Crystal, Symmetry, Case, Theory, Remark, Result, lab value
tetragonal Cs2HgGeBr6, No. 123, -, PET-MAD-S 1.6 (machine-learned potential), without LO-TO splitting, maximum zone-center phonon frequency (no LO-TO splitting) 162 cm⁻¹, -
orthorhombic SrPb2Cr3O9, No. 42, -, DFT-r2SCAN, -, magnetization M 0.00 μB/atom, -
monoclinic Ag2HgSiO4, No. 7, +0.8% uniaxial strain along [010], DFT-PBEsol, -, E_strain 0.151 meV atom⁻¹; uniaxial stress σ (positive in tension) 0.514 GPa, -
monoclinic CdPb3TeSe3, No. 8, on the lattice of Pb3GeTeSe3, MACE-MPA-0 (machine-learned potential), without LO-TO splitting, maximum zone-center phonon frequency (no LO-TO splitting) 143 cm⁻¹, -
cubic FeIrPt2, No. 225, -, SevenNet-0 (machine-learned potential), -, lowest optical phonon frequency at Γ (imaginary shown as negative) 108.2 cm⁻¹, -
monoclinic MgCuW2O8, No. 3, -, DFT-PBE, -, average volume per atom 11.3 A^3/atom, -
trigonal AlSb2BiTe5, No. 156, -, SevenNet-0 (machine-learned potential), doubtful: it includes the strain energy of another functional's geometry, E_form -0.17 eV/atom, -
tetragonal ordered Hf0.75Zr0.25O2, No. 111, -, DFT-PBEsol, -, unit-cell edge length a 5.052 Å; c 5.146 Å; ρ_calc 9.543 g/cm³; nearest-neighbor distance averaged over all atoms 2.070 Å, -
α-MgCl2, R-3m, at 2 GPa, GW (G₀W₀@PBE), -, calculated band-gap energy 8.13 eV, MgCl2 (R-3m) at ambient pressure: band gap 7.5 eV (estimated from Cl K X-ray emission and absorption spectra)
tetragonal ordered CsSnCl1.5Br1.5, No. 99, -, HSE06@PBE, -, calculated band-gap energy 1.10 eV, "CsSnCl1.5Br1.5 (alloy, Pm-3m): band gap 2.26 eV (diffuse reflectance)"
rhombohedral ordered In0.5Ga0.5AlO3, No. 146, +2.4% uniaxial strain along [0001], SevenNet-l3i5 (machine-learned potential), -, E_strain 4.739 meV atom⁻¹; uniaxial stress σ (positive in tension) 6.367 GPa, -
trigonal Ru4Co, No. 164, -, PET-OMat-S (machine-learned potential), -, bulk modulus K 266 GPa, -